Calculated properties

According to r²SCAN, an orthorhombic Ti2Ge(010) slab in Pnma has a WF of 3.7 eV.
At the r2SCAN+U level, spiroffite (Mn2Te3O8) shows a maximum local moment m_max of 4.17 Bohr magnetons, a magnetization of 0.00 T and an energy by which FM order is favored over the best competing order of -11 meV per magnetic atom.
According to r²SCAN, a cubic Ga15SbN16(310) slab in Im-3m has a surface energy per unit area of 0.8 J/m².
According to r2SCAN+rVV10, Pt3SnBi2 in Cmcm has a cell volume per atom of 22 Å³/atom.
According to r²SCAN, W2AlB2 in P4/mbm has a total magnetic moment per atom of 0.0 μB/atom.
According to HSE06, LaSnSbO6 in P312 has a cell volume per atom of 14 Å³/atom.
At the r2SCAN+rVV10 level, a monoclinic Bi2In4Se9(101) slab in P2_1/m shows a semilocal EA of 3.68 eV and a semi-local DFT ionization potential (IP) of 5.09 eV.
At the HSE06 level, cubic ordered In0.75Ga0.25P in P-43m shows a computed minimum direct energy gap of 1.64 eV and a bandgap calculated with spin–orbit coupling (SOC) of 1.61 eV. Experimentally, In0.75Ga0.25P (P63mc) has a band gap of 1.6 eV (nanostructure, 10 K, photoluminescence assigned to band-to-band emission).
At the RPA, on RPBE's structures level, a 1T-NiTe2(0001) slab in P-3m1 (sites: 1) shows a RPA adsorption energy of H of 0.63 eV, a RPA adsorption energy of N of 2.72 eV and a RPA adsorption energy difference ΔE_H* − ΔE_N* of -2.09 eV.
According to HSE06, Mg2HgTe3 in Cc has a computed minimum direct energy gap of 2.07 eV.
According to r2SCAN+U+rVV10, orthorhombic CrO2 in Pnma has a maximum local moment m_max of 1.87 Bohr magnetons, a magnetization of 0.76 T, an unsigned degree of spin polarisation at EF of 100 % and an energy by which FM order is favored over the best competing order of 64 meV per magnetic atom. Experiment gives CrO2 (P42/mnm) a saturation magnetisation of 0.647 T (298 K).
According to r²SCAN, monoclinic Zn3Sb2O8 in C2/c has a formation enthalpy of -1.6 eV/atom.